Calculated properties

- lithium calcium orthosilicate [I$\bar{4}$2m]: an estimate of Ce³⁺'s light (PBEsol ΔSCF and a learned potential's force constants, scaled to measurement) estimated Ce³⁺ 5d→4f emission energy 3.22 eV
- Ni$_4$B$_3$ [Pnma]: DFT-r2SCAN volume per atom 8.2 A^3/atom [measured: volume 8.36 Å³/atom (diffraction)]
- Br–Si(O)–S–Si–H dimer under a strain of +1%: VASP (PBE, initial state) Si(2p) core-electron binding energy shift at the right atom 0.09 eV
- rhombohedral strontium monouranate: DFT-r2SCAN volumetric mass density 7.86 g/cc, crystal binding energy relative to isolated atoms 6.55 eV atom⁻¹
- Ni3BeAlSi [Cmcm]: a learned potential, on a structure that the potential relaxed and DFT didn't equilibrium volume V$_0$ from ML force field relaxation only (no DFT relaxation) 10.53 A^3/atom, MLFF formation energy E$_{form}$ of the MLFF-optimised structure without DFT re-optimisation -0.535 eV atom⁻¹, MLP-predicted formation energy with respect to competing phases for a structure relaxed by the MLP only, without DFT 34 meV per atom
- Pb2LaF7 [I4/mmm]: DFT-HSE06 calculated minimum vertical gap between the valence and conduction bands 6.11 eV
- Rb5GdO4 [P21/m]: DFT-r2SCAN (remark: the magnetic order is undecided) net spin moment 0.70 Bohr magnetons per atom
- alpha-niobyl phosphate: r2SCAN, with faces that PET-OMat relaxed and DFT didn't E$_f$ of a 5 nm particle (ML-relaxed slabs, no DFT relaxation) -2.619 eV atom⁻¹
- YNi2Ge2 [I4/mmm], (112) surface, no spin: DFT-r2SCAN WF 4.34 eV
- SiH2Me(NHMe), 250 °C: our DFT code (PBE-D3) TS energy on the oxide surface 0.22 eV, energy of reaction on the oxide -0.59 eV, log10 of the exposure required for full coverage of the hole, in Pa·s 4.23
- Ni$_4$SiP(120) surface [Pmn2$_1$]: learned potential, on a structure that it relaxed and DFT didn't H adsorption energy from a machine-learned potential (structure relaxed with the same potential) -0.46 eV
- GaP subjected to +0.5% strain with Mg impurities at a density of 1×10¹³ cm⁻³: VASP (r2SCAN) (remark: the next with an even envelope) ΔE to the next level 28.9 meV
- Pd overlayer formed on Rh(100) at T = 450 K and F = 0.125 ML s⁻¹: PBE hop and exchange barriers with kinetic Monte Carlo fraction of atoms exchanged into the seed layer 0.0 %
- K$_3$Cu$_3$SeS$_2$ [Cmcm]: DFT-HSE06 calculated bandgap energy 1.63 eV
- LiScRu$_4$Sb$_2$ [P4/mmm]: DFT-r2SCAN formation energy from the elements -0.38 eV atom⁻¹
- ordered BaCd$_{0.8}$Zn$_{1.2}$O$_3$ [Immm]: DFT-r2SCAN formation energy from the elements -1.92 eV atom⁻¹
- Re$_4$Al$_3$Si$_5$ [Pmm2]: DFT-r2SCAN formation energy from the elements -0.41 eV atom⁻¹
- dilute Sn in Cu (360 °C, +0.6 GPa): PBEsol barriers and modes in the five-frequency model (remark: positive pressure is hydrostatic tension) log10 impurity diffusivity [cm^2/s] -15.98
- BaCu$_2$AsF [R$\bar{3}$m]: DFT-HSE06 volume per atom 18.8 A^3/atom
- KPbZrF$_7$ [Cmcm]: DFT-r2SCAN calculated bandgap energy 5.41 eV
- KBaPt4 [F-43m]: r2SCAN+rVV10 formation energy from the elements -0.62 eV atom⁻¹
- H|Si2Ge2Si2|CH3 at −3% strain with 16.5×10¹² holes per cm²: VASP (PBE, rigid bands) bandgap Stark shift -51 meV
- platinum (111) facet at a temperature of 140 °C, a pressure of 100 Pa and a strain of +2%: our DFT code (PBE) (remark: counted from water less hydrogen) energy of adsorbed oxygen 1.04 eV
- LaRu$_2$Si$_2$ [I4/mmm]: DFT-r2SCAN volume per atom 17.9 A^3/atom
- CsPdTe [P21/c]: r2SCAN+rVV10 calculated bandgap energy 0.10 eV
- TlAlO2 [R32]: DFT-r2SCAN net spin moment 0.00 Bohr magnetons per atom
- Nb4Ni3Si4 [Pm]: a learned potential, which relaxed it where DFT didn't V (MLIP-relaxed) 14.16 A^3/atom, formation energy after relaxation with a machine-learned potential only -0.613 eV atom⁻¹, energy above the convex hull after relaxation with a machine-learned potential alone 112 meV per atom
- CuAlGe [R$\bar{3}$m]: DFT-r2SCAN bulk modulus K 100 GPa
- Cl–Si–O–Si(O)–H dimers at +1.2% strain: Quantum ESPRESSO (PBE, equivalent core) O 1s XPS peak shift -0.47 eV, Si(2p) core-electron binding energy shift at the left atom 1.73 eV
- NiRhBi$_2$(10$\bar{1}$1) surface [P$\bar{3}$m1], alternative termination, non-spin-polarized: DFT-r2SCAN surface energy σ 0.96 J m⁻²
- B1 potassium fluoride(100) surface: r2SCAN+rVV10 surface energy σ 0.30 J m⁻²
- BaNd$_2$CuO$_5$(201) surface [P4/mbm]: DFT-r2SCAN surface energy σ 1.23 J m⁻²